LaCu3Fe4O12 (Im-3): theory against experiment

### Bulk modulus
| source | value | notes |
|---|---|---|
| r2SCAN+U | 206 GPa | calculated |
| expt. | 133 GPa | volume against hydrostatic pressure |

### Volume
| source | value | notes |
|---|---|---|
| r2SCAN+U | 10.23 Å³/atom | calculated |
| r2SCAN | 9.9 Å³/atom | calculated |
| PBE | 9.86 Å³/atom | calculated |
| PBE+U | 10.57 Å³/atom | calculated |
| expt. | 10.25 Å³/atom | 300 K, diffraction |
| expt. | 10.21 Å³/atom | 100 K, diffraction |

### Néel temperature
| source | value | notes |
|---|---|---|
| r2SCAN linear response, Monte Carlo | 566 K | calculated |
| r2SCAN | 566 K | calculated |
| expt. | 393 K | for Fe, of the Fe moments, together with a charge transfer between Cu and Fe |